First-principles data

With evGW@r2SCAN, we obtain for TlInSeCl6 (I-4) (under uniaxial strain of -1.6% in the [001] direction) a computed band gap of 4.1 eV.

With HSE06, we obtain for WMoO6 (R3m) (at 4 GPa) (remark: without LO-TO splitting) a highest Γ-point phonon frequency of 1117 1/cm.

With SevenNet-0 (machine-learned potential), we obtain for NaLiAu2F8 (C2/m) (+2.4% (001) biaxial strain) a cell volume per atom of 16 Å³/atom.

With optPBE-vdW, we obtain for Mg3Al2Se6 (R3) a cell volume per atom of 27 Å³/atom.

With GAM, we obtain for Sn4Si3C (P3m1) a cell volume per atom of 25 Å³/atom.

Calculations on LiMgTeI (R3m) with r2SCAN yield a m_e* of 0.23 m_0.

Calculations on Y4AsS3 (I4/mmm) with PBEsol yield a compression modulus of 97 GPa.

Calculations on CoAl2 (Fm-3m) (on the lattice of PtAl2) with r2SCAN yield an average nearest-neighbour interatomic distance of 2.557 Å and an average distance from the Co site to its 8 nearest neighbors of 2.557 Å.

With PET-MAD-S 1.6 (machine-learned potential), we obtain for InGa2AsSb2 (Cm) a lowest optical-branch frequency at the BZ center (negative for an imaginary mode) of 52.15 1/cm, a lattice thermal conductivity (κ_xx + κ_yy + κ_zz)/3 at 300 K of 12.65 W/m·K and a κ_l,avg (300 K, no isotope scattering) of 12.77 W/m·K.

Calculations on In3B2P4Sb (R3m) with r2SCAN yield a lowest optical-branch frequency at the BZ center (negative for an imaginary mode) of 14.38 1/cm.

Calculations on TiGe3C4 (P3m1) with r2SCAN yield a hole conductivity effective mass (directional harmonic mean) of 0.498 m_0.

With LDA, we obtain for Cd2Ge2P3Sb (C2) (remark: doubtful: it includes the strain energy of another functional's geometry) a formation energy from the elements of 0.0 eV per atom.

Calculations on Rb2PdSeS (C2/m) with MACE-MPA-0 (machine-learned potential) yield a formation energy from the elements of -0.9 eV per atom.

With r2SCAN, we obtain for Li2MgGeSeS3 (P1) a cell volume per atom of 22 Å³/atom.

Calculations on Li4ZnCuAl2 (Cmmm) with r2SCAN yield a lowest optical-branch frequency at the BZ center (negative for an imaginary mode) of 28.24 1/cm.

Calculations on barium triselenide (P4/mbm) with PET-OMat-S+D3(BJ) (machine-learned potential) yield a cell volume per atom of 27 Å³/atom. Experiment gives BaSe3 (P-421m) a volume of 28.15 Å³/atom (diffraction).